According to PBE, Co4Ta4Si7 (I4/mmm) has a cell volume per atom of 13.1 Å³/atom.
At the EAM (force field) level, Al4 Ti3 W9 (C2, no. 5) shows a cell volume per atom of 17.1 Å³/atom.
At the PET-OMat-S (machine-learned potential) level, TaNbCN (R3m) (-1.5% biaxial strain in the (11-20) plane) shows a cell volume per atom of 11.0 Å³/atom.
At the PBEsol level, kesterite Cu$_2$ZnSnSe$_4$ (I$\bar{4}$, no. 82) ((001) biaxial strain, ε = -0.75%) shows a cell volume per atom of 22.5 Å³/atom. In the lab, unstrained Cu2ZnSnSe4 (I-42m) shows a volume of 22.93 Å³/atom (diffraction).